WC run on rhombohedral BaPd₂Au [R-3m] (remark: doubtful: it includes the strain energy of another functional's geometry) finished: E_f = -0.47 eV/atom
GFN1-xTB (tight binding) run on 2H-WS2 [P63/mmc], +3.38% shear strain between [11-20] and [0001] (remark: doubtful: it relaxed to a cell whose proportions differ from the given one's by over 8%; without LO-TO splitting) finished: highest phonon wavenumber at q = 0 (without LO–TO splitting) = 450 1/cm [experiment: WS2 (P63/mmc): highest zone-centre phonon 438 cm⁻¹ (at 300 K, by infrared reflectance, on a pressed pellet)]
DFT-PBEsol run on trigonal Sn₃Ge₈Si [P3m1], shear strain of +4.5% between the [11-20] and [0001] directions (remark: without LO-TO splitting) finished: highest phonon wavenumber at q = 0 (without LO–TO splitting) = 358 1/cm
DFT-r2SCAN run on cubic PdSn₂ [Fm-3m] finished: E_f = -0.35 eV/atom [experiment: PdSn2 (I41/acd): formation enthalpy -150 kJ/mol (at 300 K, by direct drop calorimetry)]
r²SCAN-L run on orthorhombic RbAg₂F₃ [Immm] finished: effective mass of electrons = 0.49 m_0
DFT-PBEsol run on monoclinic lutetium orthotantalate [C2/m] (remark: without LO-TO splitting) finished: highest phonon wavenumber at q = 0 (without LO–TO splitting) = 856 1/cm
PBEsol+SOC run on C14 Be₂V [P6₃/mmc] finished: DOS within ~0.4 eV of E_F = 0.813 states/eV per atom
PET-OMAD-S (machine-learned potential) run on TaW [Cmme] finished: compression modulus = 229 GPa
MS-PBEl run on tetragonal Sr₂SeF₂ [I4/mmm] finished: volume = 21.6 A^3/atom
DFT-HSE06 run on rhombohedral Ca₂LaNbO₆ [R3], +2% (0001) biaxial strain finished: calculated E_gap = 5.27 eV
DFT (LDA) run on rhombohedral W₂CSe₂ [R-3m] finished: DOS within ~0.2 eV of E_F = 0.390 states/eV per atom
HSEsol run on orthorhombic RuIr [Pmma] finished: volume = 13.3 A^3/atom
DFT-PBEsol run on hexagonal HfZrGa [P6₃/mmc] finished: E_f = -0.43 eV/atom
DFT-HSE06 run on HfTiMo2N4 [P2/m] (remark: doubtful: it includes the strain energy of another functional's geometry) finished: E_f = -0.94 eV/atom
rVV10 run on hexagonal mercury monoxide, uniaxial [0001] strain of +2.4%, laterally clamped (remark: doubtful: two programs disagree under rVV10) finished: calculated E_gap = 1.16 eV [experiment: unstrained HgO (Pnma): band gap 2.2 eV]
rVV10 run on trigonal CdGa₂GeO₆ [P-3m1], constrained to the CdGa₂SnO₆ lattice finished: calculated E_gap = 0.00 eV
TM run on tetragonal SrMg₂Sn₂ [I4/mmm] finished: E_f = -0.48 eV/atom
DFT-r2SCAN run on rhombohedral Si₃C [R3m] (remark: doubtful: the k-mesh, or the interpolation on it, may be too coarse) finished: basal-plane resistivity scaling figure of merit (ρ_0λ) = 24.21 10⁻¹⁶ Ω m², product of resistivity and electron mean free path along the c direction = 40.15 10⁻¹⁶ Ω m²
B3PW91 run on rhombohedral CdGaSbTe [R3m], +0.75% (0001) biaxial strain finished: calculated E_gap = 0.78 eV
DFT-r2SCAN run on rhombohedral MgCdZn₅S₇ [R3m] finished: directionally averaged hole effective mass (harmonic mean) = 0.621 m_0
DFT-HSE06 run on rhombohedral Be₃Zn₂SeTe₄ [R3m] finished: effective mass of electrons = 0.21 m_0
DFT (LDA) run on monoclinic antimony sesquioxide [P2₁/c], -2.4% (010) biaxial strain finished: volume = 15.1 A^3/atom [experiment: unstrained Sb2O3 (Fd-3m): volume 17.10 Å³/atom (diffraction)]
r²SCAN+SOC run on tetragonal NiFeS₂ [P-4m2] finished: DOS within ~0.4 eV of E_F = 0.647 states/eV per atom, maximum atom-resolved spin moment = 3.053 Bohr magnetons, maximum absolute local orbital moment = 0.061 Bohr magnetons
r²SCAN-L run on orthorhombic LaNiO₃ [Imma], shear strain of +2.25% between the [010] and [001] directions finished: DOS within ~0.2 eV of E_F = 0.308 states/eV per atom
DFT-r2SCAN run on chalcostibite CuSbS2 [Pnma], -0.8% uniaxial strain along [010] finished: lowest Γ-point phonon frequency excluding acoustic modes (imaginary reported as negative) = 35.76 1/cm
LAK run on orthorhombic Mo₃B₄ [Immm] (remark: doubtful: it includes the strain energy of another functional's geometry) finished: E_f = -0.40 eV/atom
SCAN+rVV10 run on cubic Co₄Mn₃Fe [Im-3m] finished: magnetization M = 2.17 μB/atom
DFT-HSE06 run on L12 VPd₃, +0.8% (111) biaxial strain (remark: not the ground state; without LO-TO splitting) finished: highest phonon wavenumber at q = 0 (without LO–TO splitting) = 196 1/cm
DFT-r2SCAN run on rhombohedral CuAlSn₂O₆ [R3], 8 GPa (remark: without LO-TO splitting) finished: highest phonon wavenumber at q = 0 (without LO–TO splitting) = 717 1/cm
DFT-HSE06 run on cubic PtCo₃ [Pm-3m] finished: magnetization M = 1.63 μB/atom
DFT-HSE06 run on tetragonal BaZn₃Al₄ [P4/mmm], constrained to the CaZn₃Al₄ lattice finished: DOS within ~0.2 eV of E_F = 0.304 states/eV per atom
DFT-r2SCAN run on ScAlO3 [R-3] finished: theoretical density = 3.956 g/cm³, average nearest-neighbor distance ⟨d_NN⟩ = 1.919 angstrom, unit cell dimension a = 5.036 angstrom, cell parameter along the c axis = 13.76 angstrom, mean Sc-site bond distance (CN = 6) = 2.129 angstrom [experiment: ScAlO3 (perovskite, Pnma): density 4.28 g/cm³]